Compound, Symmetry, System, Theory, Result, expt.
K3As7, R3, -, r²SCAN, ΔH_f -0.4 eV atom⁻¹, -
PdTe2I6, "P-1, #2", -, r2SCAN+rVV10, total magnetic moment per atom 0.0 Bohr magnetons per atom, -
Cr2TiN3, Immm, -, PBE, total magnetic moment per atom 0.0 Bohr magnetons per atom, -
barium cadmium bismuth arsenide BaCdBiAs, "I4/mmm, #139", -, r²SCAN, total magnetic moment per atom 0.0 Bohr magnetons per atom, -
Li2CuAlP2, P-4m2, -, HSE06, "computed smallest direct band-gap energy E_g,dir 1.74 eV", -
orthorhombic CdP2, -, -, r2SCAN with spin-orbit coupling, VB-edge spin splitting Δ_v from r2SCAN 0.000 meV; CBM spin splitting (r2SCAN) 11 meV; valley splitting at the valence band maximum (r2SCAN) 0.000 meV, -
NbOF3, "Imm2, #44", -, r2SCAN+D4, volume 13 A^3/atom, -
copper niobium selenide CuNb3Se6, "P-62m, #189", -, r2SCAN+rVV10, volumetric mass density 6.41 g cm⁻³; formation energy ΔE_cp relative to the most competing phases 79 meV/atom; cohesive energy E_c 4.91 eV atom⁻¹; electronic density of states at the Fermi level N(E_F) 0.65 per eV per atom, -
strontium nickel copper silicide SrNi4CuSi3, "Cmcm, #63", no spin, r²SCAN, volume 14 A^3/atom, -
lithium copper sulfide LiCuS, "F-43m, #216", -, r²SCAN, total magnetic moment per atom 0.0 Bohr magnetons per atom, -
YCo4Ga, Cmmm, -, PBE, volumetric mass density 7.56 g cm⁻³; formation energy ΔE_cp relative to the most competing phases 25 meV/atom; cohesive energy E_c 4.72 eV atom⁻¹; electronic density of states at the Fermi level N(E_F) 1.38 per eV per atom, -
Fe2SiP, "Pmn21, #31", no spin, r²SCAN, shear elastic modulus 159 GPa; Young's modulus 388 GPa, -
Mn2Ga5, P4/mbm, -, PBE, total magnetic moment per atom 0.6 Bohr magnetons per atom, saturation moment per atom 0.3871 μB (magnetisation measurement)
ordered PdBr0.4Cl1.6, "C2/m, #12", -, HSE06, computed energy gap 2.0 eV, -
barium platinum phosphide BaPtP, "P213, #198", -, r²SCAN, computed energy gap 0.0 eV, "band gap 0 eV (a metal, no gap)"
manganese fluoride MnF, "I4/mmm, #139", -, r2SCAN+U, largest atomic magnetic moment 4.32 Bohr magnetons; saturation magnetization 0.00 T; energy by which FM order is favored over the best competing order -137 meV per magnetic atom, -